Computed values

Formula & Symmetry & Case & Functional & Result & experiment \\
\hline
InN$_4$ScY$_2$ & P2/m & -1.5% biaxial strain in the (010) plane & PBE & theoretical energy band gap 0.72 eV & - \\
Al$_{11}$Ta$_2$Ti$_3$ & P4mm & - & PBEsol & length of lattice vector a 3.888 Å; c 16.54 Å; mass density 5.329 g cm⁻³; mean nearest-neighbor separation 2.750 Å; shortest Al nearest-neighbour distance 2.749 Å; maximum distance from Al to its first-shell neighbors 2.890 Å & - \\
ClKO$_3$ phase II & - & - & PBEsol & average volume per atom 16.2 A^3/atom & ClKO3 (P21/m): volume 17.05 Å³/atom (diffraction) \\
Ba$_2$O$_9$SrTi$_3$ & Amm2 & -1% biaxial strain in the (001) plane & PBEsol & average volume per atom 12.2 A^3/atom & - \\
Al$_2$As$_3$Ga & I$\bar{4}$m2 & - & PBE+D3 & theoretical E$_g$^dir 1.212 eV & - \\
Ba3ZnP2O & P4/mmm & - & PBE0 & theoretical energy band gap 2.03 eV & - \\
Na2ZnV3O8 & R-3m & - & PBE+U & magnetic moment per atom 0.21 Bohr magnetons per atom & - \\
ordered Ga$_{0.5}$In$_{0.5}$As & C2/m & - & r2SCAN & heat of formation -0.08 eV per atom & - \\